According to DFT (r2SCAN), beta-HfB2O5 (temperature: 300) has a largest principal value of the r2SCAN BTE lattice thermal conductivity tensor at 300 K of 15.85 W/m-K, a lattice contribution to the thermal conductivity at 300 K (directional average, single isotope per element, r2SCAN + BTE) of 13.30 W/m-K, a r2SCAN BTE 4ph share of heat-carrying phonon scattering at T = 300 K of 2.1 %, a phonon mean free path at 50% cumulative lattice thermal conductivity at 300 K (BTE, r2SCAN) of 133.8 nm, a BTE-calculated LTC along the a axis at 300 K using r2SCAN of 14.09 W/m-K and a lattice contribution to the thermal conductivity along b at 300 K (Boltzmann transport, r2SCAN meta-GGA) of 11.83 W/m-K.

At the phonons alone in r2SCAN, at 300 K level, MoAlB MAB phase (spin-orbit: if heavy) shows a phonon-limited electrical resistivity at 300 K (r2SCAN, including any spin-orbit correction) of 21.54 uOhm cm and an electronic mean free path ℓ at T = 300 K from r²SCAN, with any spin–orbit coupling correction included of 12.1 nm.

According to r2SCAN+rVV10, K1 Te4 Y1 (P4/nbm, no. 125) has a bulk modulus B of 31 GPa.

At the Boltzmann equation in r2SCAN+U level, Ca5 O24 V6 Zn4 (I4_122, no. 98) (temperature: 300) shows an isotropically averaged lattice contribution to the thermal conductivity at 300 K (DFT+U, r2SCAN functional) of 2.20 W/m-K, a minimum over directions of the lattice thermal conductivity κ_l at 300 K from Boltzmann transport using r2SCAN with a Hubbard U correction of 1.91 W/m-K, a lattice thermal conductivity anisotropy κ_max/κ_min at 300 K (r2SCAN+U, BTE) of 1.23, a mean relative phonon linewidth at 300 K (r2SCAN+U) of 3.0 % and a coherence fraction κ_C/κ_L at 300 K (r2SCAN+U, BTE) of 37.30 %.

According to DFT (r2SCAN), the (110) surface of LuYPt6 (Fm-3m) has a surface energy per unit area of 1.95 J m⁻².

According to DFT (r2SCAN), rhombohedral Ca3SiO5 has a ρ_calc of 3.09 g cm⁻³, an energy above the convex hull of competing phases of 52 meV/atom and an E_coh of 6.04 eV atom⁻¹. In the lab, Ca3SiO5 (R3m) shows a density of 3.139 g/cm³ (hatrurite, 298 K).

At the r2SCAN+rVV10 level, Al1 Ir1 Se3 (Pnma, no. 62) shows an average volume per atom of 23.2 Å3/atom.

According to r2SCAN, with a whole hole, B2 F4 (P2_1/c, no. 14) has a σ_abs at the first B K-edge XAS peak (FCH) of 11.687 Mb, a position of the first B K-edge XANES peak (full core hole) of 191.8 eV, an energy of the first inflection in the boron K-edge XANES in the full core-hole (FCH) approximation of 191.4 eV and a B K-edge XANES main peak position with a full core hole of 191.8 eV.

According to r2SCAN, harmonic, Ba7 Cd2 Hf4 O21 Zn4 (I-4m2, no. 119) has a r2SCAN wavenumber of the lowest Γ-point optical phonon (negative when imaginary) of 37 1/cm, a r2SCAN frequency of the highest-lying Γ phonon before the LO-TO correction of 729 1/cm, a minimum r2SCAN phonon frequency at cell-doubling zone-boundary points (negative if imaginary) of 36 1/cm, a largest imaginary phonon frequency (r2SCAN, given as negative, 0 if none) of 0 1/cm, a highest phonon frequency calculated with r2SCAN of 729 1/cm and a ⟨ω_ph⟩ (r2SCAN) of 274 1/cm.

According to Boltzmann equation in PET-MAD, on a structure that the potential relaxed and DFT didn't, Zn2TiO4 (I-42d) (temperature: 300) has a relative coherence contribution to the lattice thermal conductivity at 300 K (BTE, machine-learned potential) of 3.75 %, a relative contribution of four-phonon processes to the scattering of heat-carrying modes at 300 K, from the Boltzmann transport equation with a machine-learned potential of 10.1 %, a phonon mean-free-path at a normalised accumulated thermal conductivity of 0.5 at 300 K (Peierls–Boltzmann equation, ML interatomic potential) of 46.3 nm, a phonon thermal conductivity along a at 300 K from the BTE with MLIP force constants of 9.55 W/m-K, a lattice thermal conductivity along the b axis at 300 K from the Boltzmann transport equation with a machine-learning potential of 9.55 W/m-K and a κ_L along c at 300 K (MLIP-BTE) of 9.86 W/m-K.

At the r2SCAN, harmonic level, F31 K7 Th6 (R3, no. 146) shows a square root of the one-axis MSD of fluorine atoms at 298 K calculated with the r²SCAN functional of 0.132 Å.

At the r2SCAN+U level, Ag1 O3 V1 (Pm, no. 6) (remark: without LO-TO splitting) shows an ω_max(Γ) of 860 1/cm. Experiment gives Ag1 O3 V1 (C2/c) a highest zone-centre phonon of 930 cm⁻¹ (powder, ATR-FTIR).

According to r2SCAN, from the Fermi surface, Cu4Zn3Ga (Im-3m) has a directionally averaged Drude plasma energy of 8.49 eV.

According to DFT (r2SCAN), Nb2 O7 Sr2 (Cmc2_1, no. 36) has a largest squared coupling factor of the longitudinal thickness mode of 12.5 %, a d_33,max of 24.3 pC/N, a highest longitudinal piezoelectric stress constant of 2.91 C m⁻², a maximum e31,f of 2.76 C m⁻², a maximum piezoelectric voltage constant g_33 of 61.7 mV m/N and a maximum piezoelectric energy-harvesting FOM (e31,f)²/(ε_0ε_r) of 21.4 GPa.

At the r2SCAN+rVV10 level, As5 Si1 (P2/m, no. 10) shows a heat of formation of -0.01 eV atom⁻¹.

At the r2SCAN+rVV10 level, Cu1 Sb1 Sr1 (P6_3/mmc, no. 194) shows a heat of formation of -0.83 eV atom⁻¹.

At the DFT (r2SCAN) level, LaY2Ga (P4/mmm) shows a calculated bandgap energy of 0.00 eV.

At the DFT (r2SCAN) level, the (510) face of Al1 As1 Be4 Se4 (Cmc2_1, no. 36) shows a surface energy per unit area of 0.54 J m⁻².

At the r2SCAN+rVV10 level, Mg4SbBr5 (I41/amd) shows a calculated bandgap energy of 2.15 eV.

At the hybrid DFT (HSE06) level, Pb1 Sn2 Te3 (Cmc2_1, no. 36) shows a calculated E_g (direct) of 0.92 eV.

At the DFT (r2SCAN) level, Mo1 N1 W1 (Pbcm, no. 57) shows a heat of formation of -0.29 eV atom⁻¹.

According to r2SCAN+rVV10, Ag2 Mg4 Pd1 Pt1 (P4/mmm, no. 123) has a bulk modulus B of 96 GPa.

According to r2SCAN+rVV10, As1 Ga2 In1 Li2 Si2 (P3m1, no. 156) has a modulus of rigidity of 47 GPa and a modulus of elasticity in tension of 113 GPa.

At the r2SCAN+rVV10 level, Hf2 O3 Se1 (P2_1, no. 4) shows a heat of formation of -3.13 eV atom⁻¹.